With DFT-LDA, we obtain for NiSi3P4 (space group I-42m) (-3% biaxial strain in the (001) plane) (remark: doubtful: the gap is so narrow that the bands may be crossed or inverted) a theoretical lowest direct bandgap of 0.579 eV.
With PET-OMat-S (machine-learned potential), we obtain for rock-salt InN (space group Fm-3m) a VRH shear modulus G of 90.39 GPa, an isotropic Young's modulus in the Voigt–Reuss–Hill (VRH) scheme of 225.9 GPa, a C11 of 232.4 GPa, a C12 of 109.2 GPa, a C44 of 116.9 GPa and a Poisson's ratio (Voigt–Reuss–Hill average) of 0.249.
Calculations on cubic AlGa3Sb4 (aluminum gallium antimonide) (space group P-43m, no. 215) with PET-OMAD-S (machine-learned potential) yield a VRH shear modulus G of 27.01 GPa, an isotropic Young's modulus in the Voigt–Reuss–Hill (VRH) scheme of 68.30 GPa, a highest phonon frequency at q = 0 for the cell used in the calculation of 308.8 cm-1, a ΔH_mix relative to GaSb (F-43m) and AlSb (F-43m) of 2.856 meV atom⁻¹, a Poisson's ratio (Voigt–Reuss–Hill average) of 0.265 and a calculated Vickers hardness (empirical relation) of 4.078 GPa.
Calculations on tetragonal CaPd2P2 (calcium palladium phosphide) (space group I4/mmm, no. 139) with optB88-vdW yield a volume of 17 Å^3/atom.
With r²SCAN, we obtain for cubic ReO3 (remark: doubtful) a room-temperature resistivity of 6 μΩ·cm. Experimentally, it has a resistivity of 9.2 μΩ cm (295 K).
Calculations on tetragonal W-Mo compound WMo3 (space group P4/mmm, no. 123) with GGA-PBEsol (remark: doubtful) yield an average DOS within approximately ±0.2 eV of the Fermi level of 0.513 states/eV per atom and a mean carrier speed at the Fermi energy of 4.882 10⁵ m/s.
With GGA-PBE, we obtain for ZnO (space group F-43m) a volume of 12 Å^3/atom. Measurements on ZnO (P63mc) find a volume of 11.90 Å³/atom (293 K, diffraction).
With MACE-MPA-0 (machine-learned potential), we obtain for cubic Mo-W compound MoW7 (space group Im-3m, no. 229) an E_form of 0.0 eV atom⁻¹.